Simulation summary

trigonal ScInCr$_{2}$O$_{8}$ (P-3m1, No. 164) by HSE (remark: doubtful: two programs disagree under PBEsol) → formation enthalpy -1.88 eV per atom
rhombohedral Hf$_{5}$S$_{8}$ (R-3m, No. 166), Cl atom occupying a S lattice site ($\mathrm{Cl_{S}}$) (3-fold site), on 1 of 16 sublattice sites by GGA-PBEsol → substitution energy E$_{sub}$ 0.15 eV
tetragonal HoMn$_{2}$Si$_{2}$ (I4/mmm, No. 139) by GGA-PBEsol → a 3.846 angstrom, c 10.14 angstrom; vs experiment: a = 3.909, c = 10.424 Å (ThCr2Si2 type, powder, X-ray diffraction)
tetragonal PtAl$_{4}$Ge(101) surface (P4/mmm, No. 123), 10.3 Å thick by r²SCAN+SOC (remark: doubtful) → vacuum work function 3.97 eV
orthorhombic Ag$_{2}$SnSSe$_{2}$ (Cmc2$_{1}$, No. 36) by HSE → V/N 26.9 Å³/atom
monoclinic Rb$_{2}$ZnAsH(100) surface (P2$_{1}$/m, No. 11), 13.4 Å thick by r²SCAN → calculated band gap E$_{g}$ 1.74 eV
tetragonal Hf$_{4}$N$_{5}$ (I4/m, No. 87), neutral N vacancy ($\mathrm{V_{N}}$) (4-fold site), supercell of 36 atoms, under nitrogen-rich conditions by GGA-PBEsol → E$_{form}$ 3.24 eV
monoclinic ZrGe$_{2}$N$_{4}$ (Cc, No. 9) by GGA-PBEsol → G$_{VRH}$ 90.17 GPa, VRH Young's modulus 226.5 GPa, Poisson's ratio (Hill) 0.256
LaTi$_{2}$Ga$_{4}$, (100) thin film, approximately 14 Å thick, indexed in the unit cell of the ordered structure by GGA-PBEsol → a 5.395 angstrom, unit-cell edge length b 6.848 angstrom, mean nearest-neighbour (NN) spacing 2.701 angstrom, vertical height h between the lowest and highest atoms 12.73 angstrom
orthorhombic Zr$_{4}$Pt$_{2}$Pd$_{2}$AlGa$_{3}$ (Imm2, No. 44) by HSE (remark: doubtful: it includes the strain energy of another functional's geometry) → formation enthalpy -0.96 eV per atom
ThCrS3 (Pnma), (001) surface, 11.7 Å film by HISS (remark: not the ground state; doubtful) → calculated band gap E$_{g}$ 0.77 eV
cubic Cu$_{3}$AsSe$_{4}$ (P-43m, No. 215), P atom occupying a Se lattice site ($\mathrm{P_{Se}}$), doped with 6.25% phosphorus by DFT-LDA → DOS within ~0.4 eV of E$_{F}$ 0.466 states/eV per atom
TiBr2I (Ama2), neutral antisite titanium on the iodine sublattice, 32-atom cell, from the pure elements by PET-OMat-S (machine-learned potential) (remark: doubtful: it includes the strain energy of another functional's geometry) → E$_{form}$ 2.27 eV
Cs$_{2}$LaAgI$_{6}$, (10-10) thin film, thickness ≈ 7 Å, Cl substituted for the outermost I by HSEsol → VBM depth below vacuum 5.80 eV
tetragonal Zr$_{2}$RuPd (P4/mmm, No. 123) by GGA-PBEsol → DOS within ~0.4 eV of E$_{F}$ 0.847 states/eV per atom
TiMoSi3C5 (P3m1), Nb substituting for Ti, 1 in 4 by HSE12s → DOS within ~0.4 eV of E$_{F}$ 0.252 states/eV per atom
Ag (Fm-3m), Pb substituting for Ag, 1 in 27 by r²SCAN-L (remark: doubtful) → DOS within ~0.4 eV of E$_{F}$ 0.277 states/eV per atom
tetragonal Hg$_{2}$SSe (I-42d, No. 122) by HISS → calculated band gap E$_{g}$ 0.41 eV
monoclinic In$_{3}$Ga$_{2}$P$_{5}$(100) surface (C2, No. 5), 4.5 Å thick by PET-OMat-S+D3(BJ) (machine-learned potential) → γ$_{surf}$ 1.10 J/m2
1T-palladium diselenide, freestanding sheet, 2L by DFT-LDA (remark: doubtful) → vacuum work function 5.22 eV; vs experiment: PdSe2 (puckered pentagonal layered, Pbca): work function 4.88 eV (film, 20 layers, Kelvin probe force microscopy)
trigonal Mn$_{2}$Ga$_{2}$Se$_{5}$ (P-3m1, No. 164) by DFT-LDA (remark: not the ground state) → calculated band gap E$_{g}$ 0.00 eV
trigonal Sn$_{3}$Ge$_{2}$Si$_{7}$ (P3m1, No. 156), P atom occupying a Si lattice site ($\mathrm{P_{Si}}$) (site 7 of 7), on 1 of 21 sublattice sites by r²SCAN → a 4.095 angstrom, c 19.87 angstrom, average distance from the impurity site to the 4 nearest atoms 2.508 angstrom, atomic volume change ΔΩ/Ω$_{0}$ 0.222 %
orthorhombic Pd$_{4}$Ni$_{2}$Ge$_{2}$Si (Amm2, No. 38) by N12 (remark: doubtful: it includes the strain energy of another functional's geometry) → formation enthalpy -0.69 eV per atom
monoclinic In$_{3}$P$_{2}$As(100) surface (C2, No. 5), 12.6 Å thick by r²SCAN+D3(BJ) → γ$_{surf}$ 0.81 J/m2